Simulation summary

r2SCAN meta-GGA predicts that Pd<sub>4</sub>FePt<sub>3</sub> (space group I4/mmm) has a maximum local spin moment of 3.610 μ_B. DFT (PBEsol) gives anti-CdCl2-type Cs<sub>2</sub>O a direction-averaged hole mass m<sub>h</sub> (harmonic mean) of 2.218 m_0. SCAN gives Cu<sub>2</sub>GaAlO<sub>4</sub> (space group P-3m1) (remark: doubtful: it includes the strain energy of another functional's geometry) an E<sub>form</sub> of -1.9 eV per atom. DFT (PBEsol) predicts that LaPb<sub>2</sub>TaO<sub>6</sub> (space group C2/m) has a direction-averaged hole mass m<sub>h</sub> (harmonic mean) of 0.819 m_0. DFT-LDA predicts that Ge<sub>3</sub>C (space group R3m) (at 4 GPa) has a N(E<sub>F</sub>) of 0.154 states/eV per atom and an average electron speed at the Fermi level of 5.814 10⁵ m/s. SevenNet-l3i5 (machine-learned potential) gives La<sub>2</sub>LuAlO<sub>6</sub> (space group R-3) a G<sub>Hill</sub> of 61.19 GPa, a Hill-averaged Young's modulus of 162.7 GPa, a single-crystal elastic constant C11 of 271.0 GPa, a single-crystal elastic constant C12 of 125.8 GPa, a single-crystal elastic constant C13 of 97.83 GPa and a single-crystal elastic constant C33 of 250.8 GPa. r2SCANh gives cubic SrTiO<sub>3</sub> (space group Pm-3m) (+1% biaxial strain in the (001) plane) a computed lowest direct band-gap energy E<sub>dir</sub> of 3.260 eV. When unstrained SrTiO3 (cubic perovskite, Pm-3m) is measured, the smallest direct gap is 3.75 eV. DFT (PBEsol) gives CrVO<sub>4</sub> (space group Cmmm) a net magnetization of 0.5 Bohr magnetons per atom. RPBE predicts that AuAg<sub>2</sub>Bi<sub>2</sub> (space group Cmce) (+2.4% biaxial strain in the (100) plane) (remark: doubtful) has an electronic DOS in a window of about ±0.2 eV centered on the Fermi energy of 0.422 states/eV per atom. revTPSS predicts that TaNbMo<sub>2</sub>Al<sub>12</sub> (space group Pmmm) (-3.6% uniaxial strain along [100], other dimensions held) has an electronic DOS in a window of about ±0.4 eV centered on the Fermi energy of 0.349 states/eV per atom. PBE+D3(BJ) gives HgClI (space group P-4m2) (+1.5% shear strain between [100] and [001]) a computed lowest direct band-gap energy E<sub>dir</sub> of 0.738 eV. DFT (PBE) predicts that TiSiO<sub>4</sub> (space group F-43m) has an electron effective mass m* of 3.66 m_0. optB88-vdW predicts that Li<sub>4</sub>MnCo<sub>3</sub>O<sub>8</sub> (space group R-3m) has a maximum local spin moment of 2.115 μ_B. RPBE predicts that Li<sub>2</sub>AuZnCd<sub>4</sub> (space group R3m) has an electronic DOS in a window of about ±0.2 eV centered on the Fermi energy of 0.281 states/eV per atom. DFT (PBEsol) predicts that Cu2FeSSe2 (space group P3m1) has a V/N of 18 Å³/atom. PET-OMat-S (machine-learned potential) predicts that LiFeC<sub>2</sub>O<sub>6</sub> (space group R32) (-0.75% uniaxial strain along [0001]) has a strain-induced change in total energy of 0.208 meV per atom and an axial stress under uniaxial loading (tensile positive) of -0.896 GPa. SevenNet-0 (machine-learned potential) predicts that α-NaOH (space group Cmcm) has a V/N of 11 Å³/atom. Measurements on NaOH (P21/m) find a volume of 10.98 Å³/atom (diffraction). LAK gives LaAgO<sub>3</sub> (space group R-3c) (started as R-3c) (remark: doubtful: it includes the strain energy of another functional's geometry) an E<sub>form</sub> of -2.0 eV per atom. DFT-LDA gives rutile TiO<sub>2</sub> (space group P4<sub>2</sub>/mnm) (at 12 GPa) a direction-averaged hole mass m<sub>h</sub> (harmonic mean) of 2.184 m_0. Experimentally, TiO2 (anatase, I41/amd) at ambient pressure has a hole mass of 0.8 m_e (298 K). PET-OMat-S (machine-learned potential) gives ZrVSiGe (space group Pmm2) (remark: without LO-TO splitting) a highest Γ-point phonon frequency of 360 1/cm. WC gives O3-KCrS<sub>2</sub> (spins alternating (10-10) planes) a maximum local spin moment of 2.997 μ_B. Experimentally, KCrS2 (R-3m) has an ordered moment of 3.04 μB (for Cr, powder neutron diffraction). DFT (PBEsol) gives FeCo<sub>2</sub>NiB<sub>2</sub> (space group Cm) (+1.2% shear strain between [010] and [100]) an electronic DOS in a window of about ±0.2 eV centered on the Fermi energy of 1.046 states/eV per atom, a spin polarisation of the electronic states near the Fermi level of -45.51 %, a maximum local spin moment of 1.807 μ_B, a strain-induced change in total energy of 0.421 meV per atom and a shearing stress of 1.333 GPa. Vashishta (force field) predicts that quartz (SiO<sub>2</sub>) (space group P3<sub>2</sub>21) (-1% uniaxial strain along [0001]) has a strain-induced change in total energy of 0.272 meV per atom and an axial stress under uniaxial loading (tensile positive) of -0.705 GPa. DFT (PBEsol) gives ZrBi (space group P6<sub>3</sub>/mmc) a V/N of 26 Å³/atom. Experimentally, ZrBi (Cmcm) has a volume of 24.80 Å³/atom (293 K, diffraction).